DFT results

| crystal | space group | system | method | remark | result | expt. |
|---|---|---|---|---|---|---|
| boron nitride (BN) | F-43m, #216 | -2.4% [110] uniaxial strain | non-SCC DFTB (tight binding) | - | computed minimum direct energy gap 8.482 eV | BN (hexagonal (h-BN), P63/mmc): smallest direct gap = 6.45 eV (film, doped, 300 K, photocurrent excitation spectroscopy) |
| MgZn2O3 | P3m1, #156 | +1% [0001] uniaxial strain | DFT (PBEsol) | - | lattice parameter a 3.217 angstrom; lattice parameter c 7.936 angstrom; mass density 4.740 g cm⁻³; ⟨dNN⟩ 1.971 angstrom; shortest center-to-vertex distance in the Mg coordination polyhedron 1.963 angstrom; maximum first-shell bond length around magnesium 1.983 angstrom | - |
| molybdenum (Mo) | - | at 5 GPa | DFT (PBEsol) | - | λep 0.423; 300 K electron mean free path 13.17 nm | Mo (Im-3m) at ambient pressure: electron–phonon coupling constant = 0.41 (by McMillan's formula, inverted McMillan formula from Tc and the Debye temperature) |
| Ta2MoN3 | P-6m2, #187 | - | DFT (LDA) | - | volume 10.2 Å³/atom | - |
| Ti2VCN2 | I4mm, #107 | - | r²SCAN+SOC | - | near-Fermi-level density of states (DOS, window half-width ≈ 0.2 eV) 0.449 states/eV per atom | - |
| cuprite (red copper oxide) | - | - | hybrid DFT (HSE06) | - | computed energy gap 2.10 eV | band gap = 2.1 eV (cuprite) |
| ScAl2N3 | P3m1, #156 | +3% [0001] uniaxial strain | PBE0 | - | computed energy gap 4.80 eV | - |
| half-Heusler NbFeBi | F-43m, #216 | - | GW (G0W0@PBE) | - | computed energy gap 0.44 eV | - |
| TiTaC2 | I41/amd | - | DFT (r2SCAN) | - | near-Fermi-level density of states (DOS, window half-width ≈ 0.2 eV) 0.275 states/eV per atom | - |
| cubic ReO3 | Pm-3m | at 5 GPa | DFT (PBEsol) | - | lattice parameter a 3.724 angstrom; mass density 7.530 g cm⁻³; ⟨dNN⟩ 1.862 angstrom; shortest center-to-vertex distance in the Re coordination polyhedron 1.862 angstrom; maximum first-shell bond length around rhenium 1.862 angstrom; volumetric strain -1.829 % | ReO3 (Pm-3m) at ambient pressure: density = 7.43 g/cm³; ReO3 (cubic, Pm-3m) at ambient pressure: a = 3.75 Å |
| 3C-carborundum | F-43m, #216 | +1% [001] uniaxial strain | DFT (PBEsol) | - | volume 10.4 Å³/atom | unstrained SiC (F-43m): volume = 10.35 Å³/atom (diffraction) |
| NbGe3 | I4/mmm, #139 | - | DFT (PBEsol) | - | formation energy per atom 0.06 eV/atom | - |
| elemental lithium (Li) | Fm-3m, #225 | - | DFT (PBEsol) | - | near-Fermi-level density of states (DOS, window half-width ≈ 0.2 eV) 0.497 states/eV per atom; Fermi-surface average of vF 7.949 10⁵ m/s; Drude plasma energy ħω_p averaged over directions 6.649 eV; orientation-averaged ρλ product 9.364 10⁻¹⁶ Ω m² | Li (Im-3m): plasma energy = 6.4 eV (Drude fit to optical data) |
| scheelite-type barium molybdate(VI) | I4_1/a, #88 | - | DFT (PBEsol) | - | formation energy per atom -2.64 eV/atom | formation enthalpy = -1507.5 kJ/mol, or -2.604 eV/atom (298 K) |
| In2ScN3 | P-3m1, #164 | - | PET-OMat-S (machine-learned potential) | - | formation energy per atom -0.46 eV/atom | - |
| B2SbP | P-4m2, #115 | - | DFT (LDA) | - | volume 14.2 Å³/atom | - |
| Ba2NH | R-3m | -1% biaxial strain in the (0001) plane | DFT (PBEsol) | - | computed minimum direct energy gap 1.249 eV | - |
| CaBe2Sb2 | P-3m1, #164 | - | WC | - | volume 21.6 Å³/atom | - |
| zincblende copper monochloride | - | - | DFT (PBEsol) | - | bulk modulus B0 64 GPa | bulk modulus = 40 GPa (cubic ZnS type, mean cation polyhedral modulus, equals crystal's by symmetry) |
| B2 PdCu | Pm-3m | +1% uniaxial strain along [110] | MEAM (force field) | without LO-TO splitting | top zone-centre optical mode 179 cm^-1 | - |
| NaNCO | R3m, #160 | biaxial ε∥ = -1%, (0001) plane | SevenNet-0 (machine-learned potential) | - | E_strain 0.400 meV/atom; avg. in-plane stress (+ = tension) -0.442 GPa | - |
| hexagonal diamond elemental tin | P6_3/mmc, #194 | - | DFT (PBEsol) | - | single-crystal elastic constant C44 18.53 GPa; Poisson's ratio (Hill) 0.272; Vickers hardness (empirical model) 3.436 GPa; longitudinal wave velocity of the polycrystalline aggregate 3.583 km/s; S-wave velocity of the polycrystalline material 2.005 km/s; Debye temperature from elastic constants 203.5 K | Sn (I41/amd): Vickers hardness = 7 kgf/mm², or 0.069 GPa (microhardness), transverse speed of sound = 1.67 km/s (polycrystal, 295 K), Debye temperature = 200 K (compiled low-temperature limit); Sn (phase not stated): longitudinal speed of sound = 3.32 km/s (plate (bulk) velocity); Sn (tetragonal, I41/amd): Poisson's ratio = 0.33 (298 K) |
| KF | Fm-3m | +2% biaxial strain in the (001) plane, other dimensions held | PBE0@PBE | - | computed minimum direct energy gap 8.961 eV | unstrained KF (rocksalt, Fm-3m): band gap = 10.7 eV |
| rocksalt rubidium iodide | Fm-3m, #225 | at 1 GPa | hybrid DFT (HSE06) | - | computed minimum direct energy gap 5.202 eV | RbI (Fm-3m) at ambient pressure: band gap = 6.37 eV |
| hexagonal zinc monosulfide | - | at 2.5 GPa | DFT (LDA) | - | computed minimum direct energy gap 2.351 eV | ZnS (2H, P63mc) at ambient pressure: band gap = 3.91 eV (2 K, gap at Gamma) |
| B1 hafnium(IV) carbide | - | +3% [001] uniaxial strain | DFT (PBEsol) | - | near-Fermi-level density of states (DOS, window half-width ≈ 0.2 eV) 0.146 states/eV per atom; Drude plasma energy ħω_p averaged over directions 3.584 eV; Drude plasma frequency for light polarized in the basal plane 3.573 eV; intraband plasma frequency ωp (E ∥ c) 3.606 eV; orientation-averaged ρλ product 26.93 10⁻¹⁶ Ω m²; basal-plane resistivity scaling figure of merit (ρ0λ) 27.78 10⁻¹⁶ Ω m² | - |
| NaCl-type sodium bromide | - | - | DFT (r2SCAN) | - | lattice parameter a 5.932 angstrom; mass density 3.274 g cm⁻³; ⟨dNN⟩ 2.966 angstrom; shortest center-to-vertex distance in the Na coordination polyhedron 2.966 angstrom; maximum first-shell bond length around sodium 2.966 angstrom | a = 5.973 Å (rock salt), density = 3.2 g/cm³ (single crystal, 293 K) |
| B1 zinc monoxide | - | at 12 GPa | PET-OMAD-S (machine-learned potential) | - | longitudinal wave velocity of the polycrystalline aggregate 6.923 km/s; S-wave velocity of the polycrystalline material 3.396 km/s; Debye temperature from elastic constants 542.1 K | ZnO (P63mc) at ambient pressure: longitudinal speed of sound = 6.4 km/s (300 K); ZnO (ZnO structure, P63mc) at ambient pressure: transverse speed of sound = 2.8 km/s (polycrystal); ZnO (wurtzite, P63mc) at ambient pressure: Debye temperature = 416 K (extrapolated to 0 K) |
| C15 SrIr2 | - | biaxial ε∥ = -1.5%, (001) plane | DFT (PBEsol) | - | volume 18.4 Å³/atom | - |
| SrGaSiH | P3m1 | +2% biaxial strain in the (0001) plane | DFT (PBE) | - | electron band mass 0.26 mₑ | - |
| NiAg2Al | F-43m, #216 | - | EAM (force field) | - | single-crystal elastic constant C11 62.51 GPa; single-crystal elastic constant C12 96.02 GPa; single-crystal elastic constant C44 36.92 GPa | - |
| WPtGe2 | Fm-3m, #225 | - | DFT (r2SCAN) | - | bulk modulus B0 199 GPa | - |